ZnCN2 (I-42d): calculated and measured properties

Lattice constant a
- calculated, GGA-PBEsol: 8.783 Å
- calculated, r²SCAN: 8.786 Å
- calculated, HSE: 8.95 Å
- experiment: 8.805 Å (293 K, diffraction)

Lattice constant c
- calculated, HSE: 5.367 Å
- calculated, r²SCAN: 5.411 Å
- calculated, GGA-PBEsol: 5.395 Å
- experiment: 5.433 Å (293 K, diffraction)

Band gap
- calculated, GAM: 3.62 eV
- calculated, MS2: 3.59 eV
- calculated, revM11: 9.98 eV
- calculated, HSE06+D3: 4.92 eV
- calculated, G0W0 with spin-orbit coupling: 5.63 eV
- calculated, mBJ: 5.18 eV
- calculated, G0W0 from r²SCAN: 5.63 eV
- calculated, MS1: 3.82 eV
- calculated, GGA-PBE: 3.45 eV
- calculated, HSE: 4.90 eV
- calculated, GW (G0W0 from r²SCAN): 5.63 eV
- calculated, GGA-PBEsol: 3.47 eV
- calculated, DD-RSH-CAM: 6.26 eV
- calculated, LDA: 3.51 eV
- experiment: 4.32 eV (indirect gap)